[PBE] hexagonal PbRa₃ (P6₃/mmc): mean atomic volume = 51.0 Å3/atom
[r2SCAN, from the optical spectrum] hexagonal RhAs (P6₃/mmc): Drude plasma frequency = 6.40 eV
[r2SCAN] hexagonal Ga₂Ca (P6₃/mmc): resistivity ρ at 300 K = 31.4 uOhm cm
[r2SCAN] orthorhombic ReUB₄ (Cmmm): mean atomic volume = 10.3 Å3/atom
[r2SCAN] tetragonal MgLa₂O₄ (I4/mmm): mean atomic volume = 13.7 Å3/atom
[r2SCAN] rhombohedral AgCsF₆ (R3̄): mean atomic volume = 17.6 Å3/atom
[r2SCAN, of the electrons alone, at long wavelengths] Tl4CaF6 (R-3c): refractive index n = 1.850, double refraction = 0.002
[r2SCAN+rVV10] hexagonal AlCl₃ (P6₃/mmc): mean atomic volume = 26.9 Å3/atom [measured: AlCl3 (C2/m): volume 22.09 Å³/atom (diffraction)]
[r2SCAN] rhombohedral BP (R3m): average electron effective mass = 0.33 m₀ [measured: BP (zincblende, F-43m): electron mass 0.67 m_e (300 K)]
[r2SCAN] orthorhombic Sc₂Pd₃Te₃ (Imm2): electronic contribution to the dielectric constant = 14.93
[r2SCAN+rVV10] triclinic Rb₂At₆IBr (P1) (remark: without LO-TO splitting): ω_max(Γ) = 133 cm-1
[PBE] orthorhombic SnI₂Cl₄ (C222): mean atomic volume = 51.8 Å3/atom